Calculations on As<sub>2</sub>Se<sub>3</sub> in C2/m with PET-OMAD-S+D3(BJ) (machine-learned potential) yield an atomic volume of 21 Å³ per atom. As measured, it has a volume of 23.13 Å³/atom (diffraction).
With DFT (PBE), we obtain for OsRu3GeSn3 in P1 a mixing enthalpy with respect to R3 Ru<sub>4</sub>GeSn<sub>3</sub> and R3 Os<sub>4</sub>GeSn<sub>3</sub> of -4.605 meV per atom.